{"formula": "orthorhombic CoIn₃Ni₂", "sg": "Cmmm, #65", "xc": "DFT (PBEsol)", "formation energy [eV/atom]": -0.14}
{"formula": "SnGe2Se3", "sg": "Cm", "xc": "HSE06@PBE", "calculated smallest direct gap [eV]": 0.476}
{"formula": "RhIrO4", "sg": "Cmmm", "case": "+1% biaxial strain in the (100) plane", "xc": "DFT (PBE)", "volume [Å³/atom]": 11.0}
{"formula": "trigonal ordered CdS₀.₇₅Se₀.₂₅", "sg": "P3m1, #156", "xc": "DFT (PBEsol)", "remark": "doubtful", "static dielectric constant": 10.3}
{"formula": "RuCo2Ni2Si10", "sg": "R3m", "case": "+3.6% biaxial strain in the (0001) plane", "xc": "PET-OMat-S (machine-learned potential)", "volume [Å³/atom]": 14.0}
{"formula": "orthorhombic Dy₂HoNi", "sg": "Pnma, #62", "xc": "DFT (PBE)", "formation energy [eV/atom]": -0.26}
{"formula": "Ge", "sg": "P43212", "xc": "vdW-DF-cx", "volume [Å³/atom]": 21.4, "expt.": "volume 20.45 Å³/atom (diffraction)"}
{"formula": "spinel cadmium indium selenide", "xc": "DFT (LDA)", "volume [Å³/atom]": 25.9}
{"formula": "Cs2Tl2I3Cl3", "sg": "R3m", "case": "+1% biaxial strain in the (0001) plane, other dimensions held", "xc": "DFT (LDA)", "remark": "doubtful", "electron effective mass [m_e]": 0.25}
{"formula": "Pb2ZrNbO6", "sg": "P4/mmm", "case": "+3% uniaxial strain along [110]", "xc": "WC", "volume [Å³/atom]": 13.9}
{"formula": "rhombohedral In₃N₇Sc₄", "sg": "R3̄m, #166", "case": "R3̄m site ordering, fraction of unlike pairs = 29%", "xc": "DFT (r2SCAN)", "calculated smallest direct gap [eV]": 2.038}
{"formula": "hexagonal La₄MgOS₆", "sg": "P6₃mc, #186", "case": "under uniaxial strain of +3% in the [0001] direction", "xc": "PBE0", "calculated band gap [eV]": 4.51}